Crystal  Symmetry  System  Method  Remark  Result  experimental value
wurtzite ZnO  P63mc  Nb-for-Zn substitution  r2SCAN with HSE06 band edges + a polaron self-interaction correction  an unsure finite-size correction  zero-phonon line (ZPL) for hole capture at q = +2 1.89 eV; d_FC (hole capture, initial charge state +2) 0.95 eV; average phonon energy for hole capture in charge state +2 70 meV; lower-bound Huang-Rhys factor for capture of a hole by the defect with charge +2 13.7; classical barrier for nonradiative hole capture in charge state +2 0.23 eV; PL FWHM (300 K, hole capture, initial charge +2) 0.65 eV  -
bond-cleaving attack of water, assisted by F⁻, on the Si–N bond of the Si3N4 cluster model Si(NH2)3-N(SiH3)2 in the aqueous phase  -  3 extra explicit H2O, [etchant] = 1 M, associative pathway  ωB97M-V/C-PCM//B3LYP-D4  this method missed its lab check; the change with temperature is unreliable; ωB97M-V's Si-N barriers are far below those from measured etch rates  per-bond log10 TST rate (rate in s⁻¹) for 1 M etchant at T = 80 °C -4.4  -
cubic AlNi  Pm-3m  (110) facet, non-reconstructed  LDA on rescaled PBEsol geometries  not checked against measurements  work function φ 5.0 eV  work function = 4.8 eV (single crystal, (110) face)
unimolecular gas-phase decomposition of FeBr2(CO) to FeBr2 + CO  -  -  B2GP-PLYP-D3(BJ)//ωB97X-D3(BJ)  not checked against measurements  bond dissociation energy (BDE) at 0 K 0.53 eV  -
α-quartz SiO2  -  Ge–C complex (Ge_Si–C_O), charge -1, C1 symmetry, local vibrational mode: the only one, an asymmetric Si-C-Ge stretch, in a phonon gap  RPBE at r2SCAN's lattice  its lab check passed, but had no case like this  harmonic vibrational frequency 982 cm^-1  -
monoclinic (P21/c) ZrO2 with N on 3.12% of the anion sites and F on 3.12% of the anion sites  -  no applied stress or strain, modeled with a Zr32O60N2F2 cell  r2SCAN+rVV10  -  effective coordination number of zirconium 6.7; average bond length l_av of Zr 2.145 Å; effective coordination number of oxygen 3.4; average bond length l_av of O 2.144 Å; effective coordination number of nitrogen 3.9; average bond length l_av of N 2.138 Å  -
amorphous In-Ga-Zn-O (In:Ga:Zn = 1:3:2)  -  O atom (bonded to 1 In and 2 Ga; 2.66 Å from the defect) at interstitial H (charge +1; as a hydroxyl; nearest metals Ga at 2.4 Å, Ga at 2.5 Å, Ga at 2.5 Å, Ga at 2.7 Å and In at 3.2 Å)  LAK on r2SCAN geometries  such values missed their lab check; a learned potential made the glass  ¹⁷O NMR quadrupolar coupling parameter C_Q 5.11 MHz  -
freestanding (111)-oriented film of R3-phase HfO2 (5 cation layers thick)  -  indexing cell: 5.1 × 5.1 × 5.1 Å, positive face: added F⁻, negative face: F replacing O, coverage per face: 1 per 44 Å² cell  r2SCAN+rVV10  not checked against measurements; it may have no barrier to the lower form; only metastable  surface energy σ (mean of both faces, relative to the crystal and free HF and H2O at 0 K) 0.8 J/m^2; relative energy (references: monoclinic P21/c bulk, free HF and free H2O, 0 K) 408.5 meV per cation; energy relative to the most stable structure found for this film 32 meV per cation; vacuum level difference between the polar faces (positive minus negative) 0.55 eV  -
orthorhombic AlHf  Cmcm  stoichiometric compound  r2SCAN + transition-state theory with r2SCAN vibrations  this method missed its lab check on diffusion in compounds; a lower path may exist  Arrhenius activation energy of the b-axis net-transport diffusion coefficient (not the tracer one) of Al at 300 °C 4.89 eV; log₁₀ of the b-axis Al diffusivity for net mass transport (not the tracer diffusivity) in cm²/s at 100 °C -65.6; log₁₀ of the b-axis Al diffusivity for net mass transport (not the tracer diffusivity) in cm²/s at 300 °C -42.5; log₁₀ of the b-axis Al diffusivity for net mass transport (not the tracer diffusivity) in cm²/s at 400 °C -36.1; pre-exponential D_0 for net mass transport of Al along [010], non-tracer 3 cm²/s; V_a of D_Al parallel to the b-axis (net-transport diffusivity, not tracer) 0.42 atomic volumes  -
yttrium-doped Al0.75Sc0.25N, hexagonal BN-like polymorph with planarity enforced, 8.33% cation-site doping  -  film constrained in plane to the (0001) net of the wurtzite phase, equibiaxial strain +1%, alloy modeled by one Al32Sc12Y4N48 SQS  r2SCAN meta-GGA  not checked against measurements  energy difference from the wurtzite film, E − E_film(wurtzite) 223.0 meV per formula unit  -
slab of Si0.5Ge0.5(100)-(2×1) with each dimer atom's dangling bond saturated by one Cl and a further 6.5 O atoms adsorbed per nm²  -  removal of one surface atom as SiO(g), 1.23 nm² slab cell  rev-vdW-DF2//r2SCAN+rVV10  not checked against measurements; a rebuilt layer, which a real surface needn't reach; an upper bound; one random arrangement of the alloy  removal energy at the easiest site found, with any ligands taken from the surface 3.42 eV  -
4H-SiC  P63mc  vanadium-for-C substitution, 4H polytype, quasi-cubic C site, neutral charge state with 3 unpaired electrons, V relaxed off-site into an interstitial–vacancy-like pair  HSE06 hybrid DFT  from a small supercell, whose images affect the defect strongly  shortest V–C distance among the neighbors of V and of its initial site 2.17 Å; stretching constant k(V–C) for the nearest C among atoms neighboring V or its starting site 7.4 eV/Å²; d(V–Si) for the 2 closest Si neighboring V or its starting site 2.18 Å; V–Si stretching force constant for the 2 nearest Si atoms among the neighbors of V and of its initial site 15.7 eV/Å²; 3rd shortest V–Si distance, counting neighbors of V and of its unrelaxed position 2.19 Å; V–Si bond-stretching force constant (3rd closest Si atom among the neighbours of V and of its original site) 14.8 eV/Å²  -
the gas-phase reaction SiF3(NHMe) → SiHF3 + HN=CH2  -  -  r2SCAN-D4//PBE0-D3(BJ)  not checked against measurements  ΔH‡ (298 K), one step 325.5 kJ/mol  -
H atom transfer from adsorbed CHCHCHC to the Al-terminated Al3Ti(110) surface, leaving CHCHCC*  -  -  optB88-vdW//rev-vdW-DF2  not checked against measurements  reaction energy E_rxn, non-interacting separate adsorbates 0.68 eV  -
atomic H adsorbed on amorphous Si3N4 with 4.3 F and 4.3 NH per nm²  -  surface coverage 0.86 /nm²  r2SCAN+rVV10  one small patch, and a learned potential made the glass; the surface is metastable, as it has a lower form  shortest H(adsorbate)-N(surface) bond length 1.02 Å  -
m-ZrO2  -  oxygen divacancy (V_O–V_O), charge -1, spin 1/2, on the O site with 4 Zr at a mean 2.21 Å and the O site with 4 Zr at a mean 2.21 Å, about Ci symmetry, nucleus: Zr with 7 O at 2.03 to 2.29 Å, 3.93 Å from the atom with the most spin, mean of 2 alike  HSE06 hybrid DFT  hardly checked against measurements for such a metal; the orbital term is left out, and may be large; the isotropic part lacks core polarization  b(⁹¹Zr) (axial hf coupling, A∥ = a + 2b) -0.17 MHz  -
gas-phase reaction NbF5(C2H4) → NbF5 + C2H4  -  -  r2SCAN-D4//PBE0-D3(BJ)  not checked against measurements  bond strength as the dissociation enthalpy at T = 298 K 34.9 kJ/mol  -
amorphous InGaZnO4 with a low mass density of 5.24 g cm⁻³  -  Zn atom (neighbours O at 1.83, 1.91 and 2.08 Å; nearest metal Ga at 2.68 Å; 2.15 Å from the defect) at an O vacancy (charge +1; the missing O was bonded to 2 Ga and 2 Zn; nearest metals Ga at 1.7 Å, Zn at 2.1 Å, Zn at 2.3 Å, Ga at 2.6 Å and Zn at 3.5 Å)  r2SCAN meta-GGA  not checked against measurements; a learned potential made the glass; the structure isn't a minimum in HSE06; the isotropic part lacks core polarization; this form is never the stable one in HSE06  A_iso(⁶⁷Zn) 35.0 MHz; ⁶⁷Zn hyperfine tensor eigenvalue closest to zero 28.6 MHz; principal value of A(⁶⁷Zn) with the second-largest magnitude 32.5 MHz; ⁶⁷Zn hyperfine tensor eigenvalue of greatest magnitude 43.9 MHz  -
gas-phase dissociative electron attachment e⁻ + AlH2(OiPr) → AlH2⁻ + OiPr  -  -  ωB97M-V//ωB97X-D3(BJ)  not checked against measurements  reaction threshold energy from thermochemistry at 0 K 3.93 eV  -
perovskite (CaTiO3)_8 containing 3 substitutional Hf at Ti positions  -  one SQS supercell relaxed to zero stress, P1 symmetry  r2SCAN+rVV10  not checked against measurements  Hf effective coordination number 6; largest hafnium shift from the ideal position 0.02 Å; mean distance between titanium and its coordinating neighbours 1.957 Å; shortest Ti–X bond (X = any bonded atom) 1.872 Å; Ti effective coordination number 5.7; largest titanium shift from the ideal position 0.12 Å  -
bcc Nb  -  O interstitial, ground-state configuration along the migration path  DFT (PBEsol)  this method missed its lab check  P_min, lowest principal value of the elastic dipole tensor P_ij (P > 0 for expansion) 5.9 eV; intermediate eigenvalue of the elastic dipole tensor (positive for lattice expansion) 5.9 eV; maximum eigenvalue of the elastic dipole tensor P_ij (positive = expansive) 14.4 eV  -
tetragonal BeTa2  I4/mcm  single-crystalline, specularity parameter p = 0, average over crystal orientations  RPBE + a Boltzmann size-effect model  not checked against measurements; its bulk resistivity comes from a calculation that missed its lab check  ρ_film (5 nm, 295 K) 47.1 uOhm cm; ρ_film (10 nm, 295 K) 40.6 uOhm cm; ρ_film (20 nm, 295 K) 37.4 uOhm cm; ρ_film (50 nm, 295 K) 35.6 uOhm cm  -
diamond cubic Si  -  monovacancy, minimum-energy configuration at every charge state  r2SCAN meta-GGA  the spin is unsure  charge-state -1 relaxation volume, Fermi level pinned to the valence band edge -20.5 Å3; charge-state -1 relaxation volume, Fermi level pinned to the conduction band edge -17.7 Å3; minimum dE_f/dε over defect orientations for biaxial tensile strain in the (001) plane, q = -1, E_F at the VBM 77 meV/%; (dE_f/dε_∥)_max over orientations, (001) biaxial strain, tension positive, q = -1, E_F = E_VBM 316 meV/%; dE_f/dε for uniaxial stress ∥ [110] (ε > 0 in tension, q = -1, E_F = E_VBM, min. over orientations) 36 meV/%; max. dE_f/dε over orientations (uniaxial stress ∥ [110], tensile ε > 0, q = -1, E_F = E_VBM) 224 meV/%  -
wurtzite AlN doped with 27.1% Sc on the cation sites  -  ε = +1% (biaxial), (0001) film, Al35Sc13N48 SQS supercell, collective wurtzite-to-wurtzite inversion via the layered-hexagonal geometry  HSE06 on r2SCAN+rVV10 geometries  -  calculated bandgap energy (at the transition state) 2.8 eV  -
3C-SiC (space group F-43m) with 1.56% of the C atoms replaced by N (7.6×10²⁰ cm⁻³)  -  non-SOC calculation, ordered array of neutral impurities, host at its undoped r2SCAN lattice constants  TASK on r2SCAN geometries  not checked against measurements  Fermi energy measured from the bottom of the conduction band for rigid filling of the undoped host bands with as many electrons 0.450 eV; DOS at the Fermi level in the rigid-band approximation (undoped host, same electron density) 2.7e+21 per eV per cm³  -
the 180° domain wall on (010) in polar orthorhombic (Pca21) Hf0.75Zr0.25O2  -  with the tetragonal pattern reversed and the polar layers in register, which is locally Pbca, cations ordered with one Zr in each 12-atom cell  r2SCAN+rVV10  -  mean Zr bond length in the bulk-like region of a domain 2.159 Å; mean Hf bond length in the bulk-like region of a domain 2.144 Å; average bond length of Zr at the domain wall 2.157 Å; average bond length of Hf at the domain wall 2.142 Å; mean Hf bond length at the transition state for domain-wall motion 2.131 Å; mean Zr bond length at the transition state for domain-wall motion 2.154 Å  -
free-standing rutile (P42/mnm) SnO2(100) slab with 6 cation layers  -  (2×1) surface cell of 30 Å², 2 HF adsorbed per side  r2SCAN+rVV10  not checked against measurements; sensitive to the arrangement of H; the k-mesh can miss a band edge  ionization energy averaged over both surfaces 8.53 eV; electron affinity χ (two-surface average) 6.28 eV; calculated bandgap energy (counting any surface states) 2.2 eV  -
Er-doped zinc-blende GaN (16.7% of cations replaced)  -  zero stress, one Ga40Er8N48 special quasirandom structure (SQS)  HSE06 on r2SCAN+rVV10 geometries  not checked against measurements  ΔE relative to wurtzite 49.9 meV per formula unit  -
the reaction NH3* + F* → NH2* + HF* on Al/Ir-terminated IrAl(110)  -  -  harmonic transition-state theory on optB88-vdW//rev-vdW-DF2  the same calculation in rev-vdW-DF2 missed its lab check on barriers  log10 of the reverse rate coefficient in s⁻¹ per surface site at 300 °C, for unit coverages of the reacting species 9.9  -
Ce-substituted Pca2₁ HfO2, 6.25% of cation sites  -  unstressed, one Hf30Ce2O64 special quasi-random structure, single-domain, long axis labelled 1, positive 3 along the polarization relative to the fluorite parent phase  HSE06 hybrid DFT  not checked against measurements  C44 96 GPa; C55 86 GPa; C66 128 GPa  -
Mo(110), with half a layer of O in threefold hollows (2×1)  -  C atom (bonded to H, 2 C and Ru; one of 5 alike) of intact adsorbed RuCpEt(CO)2, coverage 0.89 per nm²  r2SCAN+rVV10  -  bond distance R(C–H) 1.08 Å; shortest C–C bond length 1.42 Å; C-C bond length (max) 1.43 Å; bond distance R(C–Ru) 2.31 Å; height relative to the topmost heavy atom of the surface before adsorption 3.5 Å  -
gas-phase reaction LaCp2(NiPr2) → LaCp2 + NiPr2  -  -  a collision-limit estimate on r2SCAN-D4//PBE0-D3(BJ)  not checked against measurements  log10 of the upper-bound first-order rate constant (s⁻¹) in the high-pressure limit at 200 °C -16.1; log10 of the upper-bound first-order rate constant (s⁻¹) in the high-pressure limit at 300 °C -9.8; log10 of the upper-bound first-order rate constant (s⁻¹) in the high-pressure limit at 400 °C -5.4  -